Simulation summary

As measured, ErAu (Pm-3m) has a = 3.527 Å (diffraction). HSEsol predicts that ErAu (space group Pm-3m) has an a-axis length of 3.515 Å. Experimentally, CsMnBr3 (P63/mmc) has a = 7.618, c = 6.519 Å (powder X-ray diffraction). B3LYP gives CsMnBr3 (space group P63/mmc) an a-axis length of 7.993 Å and a cell length c of 6.707 Å. B3LYP predicts that Li(H2SeO3)(HSeO3) (space group Pc) (remark: it relaxed far from the starting structure) has an a-axis length of 5.551 Å, a unit-cell edge length b of 8.949 Å, a cell length c of 7.224 Å and a beta of 123.39 deg. Experimentally, AlO(OH) (Pmn21) has a = 2.83 Å (single crystal, 295 K, single-crystal X-ray diffraction, on the paper's own axes). SCAN gives AlO(OH) (space group Pmn21) an a-axis length of 2.827 Å, a unit-cell edge length b of 4.212 Å and a cell length c of 4.702 Å. In the lab, GeI2 (P-3m1) shows a = 4.249 Å (CdI2 type). HSE06+D3 gives CdI2-type GeI2 an a-axis length of 4.175 Å and a cell length c of 6.716 Å. When IrGe (Pnma) is measured, a = 5.605, b = 3.484, c = 6.296 Å (orthorhombic MnP-type, Pnma setting, single crystal X-ray diffraction, on the paper's own axes). OFR2 gives IrGe (space group Pnma) an a-axis length of 5.531 Å, a unit-cell edge length b of 3.601 Å and a cell length c of 6.236 Å. Experiment gives Fe3Al (Fm-3m) a = 5.791 Å. optB86b-vdW predicts that Fe3Al (space group Fm-3m) has an a-axis length of 5.698 Å. Measurements on TlCl (Pm-3m) find a = 3.834 Å (CsCl type, 298 K). r²SCAN+rVV10 predicts that TlCl (space group Pm-3m) has an a-axis length of 3.794 Å. B3LYP gives Na2Be4(B2O5)(BO3)2 (space group P1) an a-axis length of 8.858 Å, a unit-cell edge length b of 12.887 Å, a cell length c of 15.294 Å, a unit cell angle ∠(b, c) of 89.97 deg, a beta of 89.97 deg and a lattice angle γ of 69.84 deg. In experiments on Pd2HfAl (Fm-3m), a = 6.37 Å (L2_1, polycrystal, powder XRD Rietveld). vdW-DF-cx predicts that Heusler Pd2HfAl has an a-axis length of 6.361 Å. Measurements on MnSO4 (Cmcm) find a = 5.267, b = 8.046, c = 6.848 Å (diffraction, on the paper's own axes). revPBE+D3 predicts that MnSO4 (space group Cmcm) (remark: D3 may have made this false) has an a-axis length of 5.346 Å, a unit-cell edge length b of 8.025 Å and a cell length c of 6.759 Å. In the lab, VSe2 (P-3m1) shows a = 3.356, c = 6.15 Å (C6). optB88-vdW gives 1T-VSe2 an a-axis length of 3.374 Å and a cell length c of 6.213 Å. Experimentally, CsSnI3 (Pnma) has a = 10.35, b = 4.763, c = 17.684 Å (300 K, diffraction, on the paper's own axes). BEEF-vdW predicts that CsSnI3 (space group Pnma) (remark: it relaxed far from the starting structure) has an a-axis length of 9.043 Å, a unit-cell edge length b of 12.665 Å and a cell length c of 8.751 Å. In the lab, K2Si4O9 (P63/m) shows a = 6.612, c = 9.51 Å (high-pressure phase K2SiSi3O9). rev-vdW-DF2 gives K2Si4O9 (space group P63/m) an a-axis length of 6.629 Å and a cell length c of 9.594 Å. Experimentally, AuSe (C2/m) has a = 8.363 Å (powder X-ray diffraction, on the paper's own axes). PBE0 predicts that AuSe (space group C2/m) has an a-axis length of 9.692 Å, a unit-cell edge length b of 3.682 Å, a cell length c of 6.358 Å and a beta of 102.40 deg. Experiment gives ZnSnAs2 (I-42d) a = 5.851, c = 11.704 Å (chalcopyrite, 298 K). r²SCAN+D4 gives chalcopyrite ZnSnAs2 (space group I-42d) an a-axis length of 5.843 Å and a cell length c of 11.720 Å.